We ran GGA-PBEsol on Ba2BiTaO6 [R-3] (+1.6% biaxial strain in the (10-10) plane) and found that its c is 14.88 Å, its minimum first-shell distance around O is 1.995 Å and its maximum distance from O to its first-shell neighbors is 2.005 Å.
We ran GGA-PBEsol on YSc$_{2}$In$_{2}$N$_{5}$ [#166] ((11$\bar{2}$0) in-plane biaxial strain of +1%) and found that its c is 39.69 Å, its density ρ is 6.369 g/cm^3, its average nearest-neighbor distance ⟨d$_{NN}$⟩ is 2.301 Å, its minimum first-shell distance around N is 2.260 Å, its maximum distance from N to its first-shell neighbors is 2.361 Å and its (11$\bar{2}$0) out-of-plane strain is -0.564 %.
When Mo$_{4}$AlC$_{3}$ [#194] ([11$\bar{2}$0] axis strained uniaxially by -1.5%) is calculated with r²SCAN, the c is 23.41 Å, the density ρ is 7.710 g/cm^3, the average nearest-neighbor distance ⟨d$_{NN}$⟩ is 2.203 Å, the minimum first-shell distance around C is 2.053 Å, the maximum distance from C to its first-shell neighbors is 2.231 Å and the mean transverse normal strain is 0.407 %.
When Bi$_{3}$SbTe$_{6}$ [#160] ((001) in-plane biaxial strain of -0.5%) is calculated with PBE+D3(BJ), the c is 60.70 Å, the density ρ is 7.639 g/cm^3, the average nearest-neighbor distance ⟨d$_{NN}$⟩ is 3.079 Å, the minimum first-shell distance around Sb is 3.014 Å, the maximum distance from Sb to its first-shell neighbors is 3.158 Å and the (001) out-of-plane strain is 0.570 %.
We ran LDA on La2O3 [P-3m1] (+2.4% biaxial strain in the (10-10) plane) and found that its c is 6.093 Å, its density ρ is 6.805 g/cm^3, its average nearest-neighbor distance ⟨d$_{NN}$⟩ is 2.387 Å, its minimum first-shell distance around O is 2.337 Å, its maximum distance from O to its first-shell neighbors is 2.756 Å and its (10$\bar{1}$0) out-of-plane strain is -2.487 %. In the lab, unstrained La2O3 (P-3m1) shows a density of 6.58 g/cm³. In the lab, unstrained La2O3 (hexagonal, P-3m1) shows a = 3.938, c = 6.136 Å (precipitate in Ti alloy).
We ran GGA-PBEsol on Y$_{2}$PCl$_{3}$ [#123] ((100) in-plane biaxial strain of -4.5%) and found that its c is 4.988 Å, its density ρ is 3.650 g/cm^3, its average nearest-neighbor distance ⟨d$_{NN}$⟩ is 2.532 Å, its minimum first-shell distance around Cl is 2.494 Å, its maximum distance from Cl to its first-shell neighbors is 2.754 Å and its (100) out-of-plane strain is 0.819 %.
When ordered Mg$_{0.25}$Zn$_{0.75}$O [#121] ((100) in-plane biaxial strain of +1.5%) is calculated with GGA-PBE, the c is 9.364 Å, the density ρ is 4.776 g/cm^3, the average nearest-neighbor distance ⟨d$_{NN}$⟩ is 1.997 Å, the minimum first-shell distance around O is 1.991 Å, the maximum distance from O to its first-shell neighbors is 2.009 Å and the (100) out-of-plane strain is -2.247 %.
When Sr$_{2}$BiTaO$_{6}$ [#38] (external pressure of 1.5 GPa) is calculated with GGA-PBEsol (remark: doubtful), the c is 6.399 Å and the maximum distance from Bi to its first-shell neighbors is 2.331 Å.
We ran GGA-PBE on La$_{2}$FeCoSi$_{2}$ [#115] ((100) in-plane biaxial strain of -0.5%) and found that its c is 7.361 Å, its density ρ is 6.244 g/cm^3, its average nearest-neighbor distance ⟨d$_{NN}$⟩ is 2.558 Å, its minimum first-shell distance around La is 3.036 Å and its maximum distance from La to its first-shell neighbors is 3.445 Å.
We ran GGA-PBEsol on Co$_{2}$Ni$_{2}$Al$_{3}$ [#166] ((0001) in-plane biaxial strain of -1.2%) (remark: doubtful) and found that its c is 41.97 Å and its minimum first-shell distance around Co is 2.447 Å.
We ran GGA-PBEsol on Fe$_{2}$Si$_{3}$ [#116] ([100] axis strained uniaxially by +0.75%) and found that its c is 8.367 Å, its density ρ is 5.574 g/cm^3, its average nearest-neighbor distance ⟨d$_{NN}$⟩ is 2.197 Å, its minimum first-shell distance around Si is 2.181 Å, its maximum distance from Si to its first-shell neighbors is 2.434 Å and its mean transverse normal strain is -0.293 %.
When InBPAs [P3m1] (-1.6% biaxial strain in the (10-10) plane) is calculated with GGA-PBEsol, the c is 6.291 Å, the density ρ is 5.144 g/cm^3, the average nearest-neighbor distance ⟨d$_{NN}$⟩ is 2.130 Å, the minimum first-shell distance around In is 2.431 Å, the maximum distance from In to its first-shell neighbors is 2.566 Å and the (10$\bar{1}$0) out-of-plane strain is 1.188 %.
When zircon (ZrSiO$_{4}$) ((100) in-plane biaxial strain of +1%) is calculated with r²SCAN, the c is 6.056 Å, the density ρ is 4.561 g/cm^3, the average nearest-neighbor distance ⟨d$_{NN}$⟩ is 1.714 Å, the minimum first-shell distance around O is 1.631 Å, the maximum distance from O to its first-shell neighbors is 1.632 Å and the (100) out-of-plane strain is -0.519 %. Experimentally, unstrained ZrSiO4 (zircon, I41/amd) has a = 6.607, c = 5.982 Å and a density of 4.69 g/cm³ (single crystal).
When gamma-WO$_{3}$ ([001] axis strained uniaxially by +0.8%) is calculated with GGA-PBE, the c is 7.932 Å. Experimentally, WO3 (monoclinic, P21/c) has a = 7.297, b = 7.528, c = 7.68 Å (powder, P21/n setting, XRD Rietveld refinement, on the paper's own axes).
We ran PBE+D3(BJ) on TaMo$_{3}$Se$_{8}$ [#187] ((0001) in-plane biaxial strain of -0.8%) (remark: doubtful) and found that its c is 25.41 Å.
We ran GGA-PBEsol on BaFe$_{2}$S$_{4}$ [#182] ([11$\bar{2}$0] axis strained uniaxially by -2%) and found that its c is 11.05 Å, its density ρ is 3.674 g/cm^3, its average nearest-neighbor distance ⟨d$_{NN}$⟩ is 2.318 Å, its minimum first-shell distance around Ba is 3.297 Å, its maximum distance from Ba to its first-shell neighbors is 3.465 Å and its mean transverse normal strain is 0.591 %.